DFT results

Task: estimate the GGA-PBEsol result for GePbCSn in P3m1.
Answer: DOS near EF (about ±0.2 eV) 0.504 states/eV per atom and ⟨vF⟩ 6.682 10⁵ m/s

Task: estimate the PBE+D3 result for As4P3Cl3 in Pc (+2.25% biaxial strain in the (001) plane).
Answer: average electron effective mass 0.52 m_e

Q: What does PET-MAD-S 1.6 (machine-learned potential) give for TaP in P-6m2?
A: The volume is 16 A^3/atom.

Task: estimate the GGA-PBEsol result for Ni4Co4Si3Ge in Pm (uniaxially strained by -1% along [010]).
Answer: DOS near EF (about ±0.4 eV) 0.776 states/eV per atom

Task: estimate the GGA-PBE result for beryllium in P6_3/mmc (+1.6% (0001) biaxial strain).
Answer: volume 8 A^3/atom
Experimentally, unstrained Be (P63/mmc) has a volume of 8.11 Å³/atom (diffraction).

Task: estimate the SCAN result for LuSbO4 in P2_12_12.
Answer: hole eff. mass (directional harmonic avg.) 1.674 m_e

Task: estimate the GGA-PBE result for Zn2CdS3 in P3m1 (+3% [11-20] uniaxial strain, lateral dimensions fixed).
Answer: average nearest-neighbor distance 2.399 Å, d_min(Cd–first shell) 2.528 Å and largest Cd–ligand distance in the first coordination shell 2.573 Å

Task: estimate the PBE+D3(BJ) result for PF4I in P4/nmm.
Answer: computed Eg (direct) 1.939 eV

Task: estimate the r²SCAN result for TaW in Cmmm (-4.5% uniaxial strain along [010], other dimensions held).
Answer: average nearest-neighbor distance 2.732 Å, d_min(W–first shell) 2.732 Å and largest W–ligand distance in the first coordination shell 2.779 Å

Q: What does LAK give for TaHfSi2 in Pmmm?
A: The DOS near EF (about ±0.2 eV) is 0.450 states/eV per atom and the ⟨vF⟩ is 6.460 10⁵ m/s.

Task: estimate the MACE-MPA-0+D3(BJ) (machine-learned potential) result for antimony telluride in R-3m (-3% (0001) biaxial strain).
Answer: min. optical phonon freq. at Γ (imag. as negative) 54.96 cm⁻¹

Task: estimate the r²SCAN result for Bi2ZnGeO6 in R3.
Answer: computed VBM–CBM gap 3.5 eV

Task: estimate the HSE result for SnSc2CaO6 in R-3.
Answer: computed VBM–CBM gap 5.4 eV

Q: What does GW (G0W0 from PBE) give for NaCs2Cl3 in P-3m1?
A: The computed Eg (direct) is 7.371 eV.

Task: estimate the SevenNet-0+D3(BJ) (machine-learned potential) result for cadmium oxide in F-43m.
Answer: shear modulus (VRH average) 15.64 GPa, isotropic Young's modulus in the Voigt–Reuss–Hill (VRH) scheme 44.51 GPa, elastic modulus C11 105.0 GPa, elastic modulus C12 91.14 GPa and elastic modulus C44 26.69 GPa

Task: estimate the SevenNet-l3i5 (machine-learned potential) result for InNiAg2Au in R3m.
Answer: shear modulus (VRH average) 17.21 GPa, isotropic Young's modulus in the Voigt–Reuss–Hill (VRH) scheme 48.97 GPa, elastic modulus C11 111.8 GPa, elastic modulus C12 87.48 GPa, elastic modulus C13 103.5 GPa and elastic modulus C33 190.0 GPa

Q: What does MACE-MPA-0 (machine-learned potential) give for aluminum niobate in Cmmm?
A: The volume is 11 A^3/atom.

Q: What does DFT-LDA give for CuSiC in F-43m?
A: The volume is 11 A^3/atom.

Task: estimate the EAM (force field) result for FeTi in Pm-3m (+3.6% (001) biaxial strain, out-of-plane dimension fixed) (remark: without LO-TO splitting).
Answer: highest-frequency Γ mode without LO–TO splitting 240 cm⁻¹

Task: estimate the MACE-MPA-0+D3(BJ) (machine-learned potential) result for Ga6SbAs5 in P3m1.
Answer: shear modulus (VRH average) 32.14 GPa, isotropic Young's modulus in the Voigt–Reuss–Hill (VRH) scheme 83.61 GPa, elastic modulus C11 111.1 GPa, elastic modulus C12 51.32 GPa, elastic modulus C13 38.98 GPa and elastic modulus C33 150.7 GPa

Task: estimate the r²SCAN result for In3Sc5N8 in P3m1 (on the lattice of In3Ga5N8).
Answer: hole eff. mass (directional harmonic avg.) 0.603 m_e

Task: estimate the GGA-PBE result for sphalerite-type cadmium selenide (uniaxially strained by +1% along [110]).
Answer: computed Eg (direct) 0.435 eV
Experiment gives unstrained CdSe (zincblende, F-43m) a band gap of 1.7 eV (300 K).

Task: estimate the PET-OMat-S (machine-learned potential) result for SnCuAg in I4/mmm.
Answer: min. optical phonon freq. at Γ (imag. as negative) 56.06 cm⁻¹

Task: estimate the GGA-PBE result for a sheet of TaZrTiS6.
Answer: work function 5.4 eV